Q: What does r²SCAN give for La4Mn (space group P-3m1)?
A: The largest atomic magnetic moment is 4.25 Bohr magnetons, the magnetization is 0.21 T, the absolute value of the spin polarization at E_F is 28 % and the FM stabilisation energy against the most favourable competing order is 135 meV per magnetic atom.

Q: What does r²SCAN+U give for CoCaO2 (space group R-3m)?
A: The largest atomic magnetic moment is 2.65 Bohr magnetons, the magnetization is 0.00 T and the FM stabilisation energy against the most favourable competing order is -1 meV per magnetic atom.

Q: What does r²SCAN+U give for FeBaO3 (space group Cm)?
A: The largest atomic magnetic moment is 3.75 Bohr magnetons, the magnetization is 0.00 T and the FM stabilisation energy against the most favourable competing order is -37 meV per magnetic atom.
Experiment gives FeBaO3 (cubic perovskite, Pm-3m) a saturation moment per atom of 0.7 μB (powder, in a saturating field, magnetisation).

Q: What does r²SCAN give for CuMn3C (space group Pm-3m)?
A: The largest atomic magnetic moment is 3.10 Bohr magnetons, the magnetization is 0.00 T, the absolute value of the spin polarization at E_F is 0.0 % and the FM stabilisation energy against the most favourable competing order is -4.8 meV per magnetic atom.

Q: What does r²SCAN give for CoS (space group F-43m)?
A: The largest atomic magnetic moment is 2.15 Bohr magnetons, the magnetization is 0.00 T and the FM stabilisation energy against the most favourable competing order is -207 meV per magnetic atom.

Q: What does r²SCAN give for GdCe2Si6 (space group P6/mmm)?
A: The largest atomic magnetic moment is 7.08 Bohr magnetons, the magnetization is 0.00 T, the absolute value of the spin polarization at E_F is 0.0 % and the FM stabilisation energy against the most favourable competing order is -6 meV per magnetic atom.

Task: estimate the PBE+U result for Fe3CuLa4O12 (space group P-1).
Answer: largest atomic magnetic moment 3.82 Bohr magnetons, magnetization 0.14 T and FM stabilisation energy against the most favourable competing order -110 meV per magnetic atom

Task: estimate the PBE result for SnNi2Ce2 (space group Immm).
Answer: largest atomic magnetic moment 0.60 Bohr magnetons, magnetization 0.16 T, absolute value of the spin polarization at E_F 58 % and FM stabilisation energy against the most favourable competing order 14 meV per magnetic atom

Task: estimate the r²SCAN+U result for Co4BaRa3O12 (space group Cm).
Answer: largest atomic magnetic moment 2.83 Bohr magnetons, magnetization 0.09 T and FM stabilisation energy against the most favourable competing order -24 meV per magnetic atom

Task: estimate the PBE result for Eu3Pt4In2 (space group C2/c).
Answer: largest atomic magnetic moment 6.68 Bohr magnetons, magnetization 1.16 T, absolute value of the spin polarization at E_F 55 % and FM stabilisation energy against the most favourable competing order 4 meV per magnetic atom

Q: What does r²SCAN give for Cs2NaPd3Tl4 (space group R3m)?
A: The largest atomic magnetic moment is 0.03 Bohr magnetons, the magnetization is 0.02 T and the absolute value of the spin polarization at E_F is 22 %.

Q: What does r²SCAN+rVV10 give for RuRbO3 (space group R-3)?
A: The largest atomic magnetic moment is 1.35 Bohr magnetons, the magnetization is 0.00 T and the FM stabilisation energy against the most favourable competing order is -226 meV per magnetic atom.

Task: estimate the r²SCAN result for CuLi2O3 (space group C2/m).
Answer: largest atomic magnetic moment 0.50 Bohr magnetons, magnetization 0.00 T, absolute value of the spin polarization at E_F 0.0 % and FM stabilisation energy against the most favourable competing order -10 meV per magnetic atom

Task: estimate the r²SCAN+rVV10 result for N2H9V2Cl5 (space group Pm).
Answer: largest atomic magnetic moment 1.85 Bohr magnetons, magnetization 0.00 T and FM stabilisation energy against the most favourable competing order -231 meV per magnetic atom

Q: What does r²SCAN+U+rVV10 give for FeTl3Cl5 (space group Cmcm)?
A: The largest atomic magnetic moment is 3.53 Bohr magnetons, the magnetization is 0.00 T and the FM stabilisation energy against the most favourable competing order is -6.1 meV per magnetic atom.

Q: What does r²SCAN+U give for MnNiTeO6 (space group P312)?
A: The largest atomic magnetic moment is 2.57 Bohr magnetons, the magnetization is 0.00 T and the FM stabilisation energy against the most favourable competing order is -4 meV per magnetic atom.

Task: estimate the r²SCAN+rVV10 result for Ni6FeV (space group P4/mmm).
Answer: largest atomic magnetic moment 3.29 Bohr magnetons, magnetization 0.70 T, absolute value of the spin polarization at E_F 3 % and FM stabilisation energy against the most favourable competing order 24 meV per magnetic atom

Q: What does r²SCAN+U give for MnLiF3 (space group R3c)?
A: The largest atomic magnetic moment is 4.23 Bohr magnetons, the magnetization is 0.00 T and the FM stabilisation energy against the most favourable competing order is -14.8 meV per magnetic atom.

Q: What does r²SCAN+U give for FeNaKO3 (space group Cmcm)?
A: The largest atomic magnetic moment is 3.13 Bohr magnetons, the magnetization is 0.00 T and the FM stabilisation energy against the most favourable competing order is -102 meV per magnetic atom.

Task: estimate the r²SCAN+U+rVV10 result for CoCa2O2Br2 (space group P3m1).
Answer: largest atomic magnetic moment 2.28 Bohr magnetons, magnetization 0.00 T and FM stabilisation energy against the most favourable competing order -3 meV per magnetic atom

Task: estimate the r²SCAN+U result for LaTiO3 (space group R-3c).
Answer: largest atomic magnetic moment 0.64 Bohr magnetons, magnetization 0.00 T and FM stabilisation energy against the most favourable competing order -20 meV per magnetic atom
When LaTiO3 (orthorhombically distorted perovskite, Pnma) is measured, the ordered moment is 0.46 μB (for Ti, neutron scattering). When LaTiO3 (phase not stated) is measured, the saturation moment per atom is 0.0014 μB (4.2 K, weak ferromagnet).

Task: estimate the r²SCAN+rVV10 result for Rb3GdCl6 (space group R-3c) (remark: the magnetic order is undecided).
Answer: largest atomic magnetic moment 6.94 Bohr magnetons, magnetization 0.24 T and FM stabilisation energy against the most favourable competing order 0.0 meV per magnetic atom

Task: estimate the r²SCAN result for GaCo2Y2 (space group Immm).
Answer: largest atomic magnetic moment 1.53 Bohr magnetons, magnetization 0.29 T, absolute value of the spin polarization at E_F 21 % and FM stabilisation energy against the most favourable competing order 53 meV per magnetic atom

Q: What does r²SCAN give for Bi2MnMgBa (space group P3m1)?
A: The largest atomic magnetic moment is 4.45 Bohr magnetons, the magnetization is 0.00 T and the FM stabilisation energy against the most favourable competing order is -35 meV per magnetic atom.

Task: estimate the PBE result for NiAgF3 (space group Pm-3m).
Answer: largest atomic magnetic moment 1.55 Bohr magnetons, magnetization 0.00 T and FM stabilisation energy against the most favourable competing order -198 meV per magnetic atom

Q: What does PBE give for Ta2VRu3 (space group C2/m)?
A: The largest atomic magnetic moment is 0.79 Bohr magnetons, the magnetization is 0.00 T, the absolute value of the spin polarization at E_F is 0.0 % and the FM stabilisation energy against the most favourable competing order is -13.9 meV per magnetic atom.

Task: estimate the PBE result for MnF4 (space group I41md).
Answer: largest atomic magnetic moment 2.25 Bohr magnetons, magnetization 0.57 T and FM stabilisation energy against the most favourable competing order 1 meV per magnetic atom

Q: What does r²SCAN+U give for CrMn3O6 (space group P1)?
A: The largest atomic magnetic moment is 3.84 Bohr magnetons, the magnetization is 1.71 T, the absolute value of the spin polarization at E_F is 100 % and the FM stabilisation energy against the most favourable competing order is 7 meV per magnetic atom.

Q: What does r²SCAN give for GdNiIr4 (space group P63/mmc)?
A: The largest atomic magnetic moment is 7.03 Bohr magnetons, the magnetization is 0.80 T, the absolute value of the spin polarization at E_F is 2 % and the FM stabilisation energy against the most favourable competing order is 3 meV per magnetic atom.

Q: What does HSE06 give for FeCoBi2O6 (space group P4mm)?
A: The largest atomic magnetic moment is 3.74 Bohr magnetons, the magnetization is 0.09 T and the FM stabilisation energy against the most favourable competing order is -116 meV per magnetic atom.

Q: What does PBE give for Pd3Gd (space group Pm-3m)?
A: The largest atomic magnetic moment is 6.94 Bohr magnetons, the magnetization is 0.00 T, the absolute value of the spin polarization at E_F is 0.0 % and the FM stabilisation energy against the most favourable competing order is -2 meV per magnetic atom.
When it is measured, the saturation moment per atom is 1.75 μB (cubic AuCu3 type, 1.8 K, isothermal magnetisation).

Q: What does r²SCAN give for PuBa2NaO6 (space group P2_1/c) (remark: the magnetic order is undecided)?
A: The largest atomic magnetic moment is 1.16 Bohr magnetons, the magnetization is 0.00 T and the FM stabilisation energy against the most favourable competing order is 0.0 meV per magnetic atom.